Formula & Space group & Theory & ΔH$_f$ [eV/atom] & measured \\
\hline
praseodymium oxide (Pr$_2$O$_3$) & R$\bar{3}$c, no. 167 & r²SCAN & -3.54 & Pr2O3 (phase not stated): formation enthalpy = -1820 kJ/mol (298 K) \\
MnFe$_4$Al$_8$ intermetallic & I4/mmm, no. 139 & r²SCAN & -0.21 & - \\
cesium antimonide (Cs$_3$Sb$_7$) & R$\bar{3}$, no. 148 & r2SCAN+rVV10 & -0.36 & - \\
high-pressure δ-V$_2$O$_5$ & - & r2SCAN+rVV10 & -2.48 & V2O5 (Pmmn): formation enthalpy = -2.35 eV/atom (298 K) \\
Ti4SiSb2 & I4/mcm & GGA-PBE & -0.63 & - \\
iron chromium vanadium sulfide (FeCr$_4$VS$_8$) & P2/m, no. 10 & r²SCAN & -1.01 & - \\
yttrium tantalum tungsten boride YTaWB6 & P6mm & GGA-PBE & -0.53 & - \\
CeB4 & P4/mbm & GGA-PBE & -0.63 & - \\
rubidium lead chloride (RbPbCl$_3$) & Pnma, no. 62 & r2SCAN+rVV10 & -1.80 & - \\
thallium silver telluride (TlAgTe) & Pnma, no. 62 & r²SCAN & -0.26 & formation enthalpy = -63.59 kJ/mol, or -0.2197 eV/atom (298 K, EMF) \\
lithium neodymium sulfide (LiNdS$_2$) & Pm, no. 6 & r²SCAN & -1.99 & - \\
Tl$_2$C$_6$S & P$\bar{3}$m1, no. 164 & r2SCAN+rVV10 & -0.11 & - \\
Eu$_3$SiO$_5$ & I4/mcm, no. 140 & GGA-PBE & -2.86 & - \\
rhombohedral UCaO$_4$ & - & r2SCAN+rVV10 & -3.52 & formation enthalpy = -478.4 kcal/mol, or -3.458 eV/atom (298 K) \\
CsBiF4 & P63/mmc & HSE & -2.58 & - \\
Heusler PbPd$_2$Sc & - & r²SCAN & -0.69 & - \\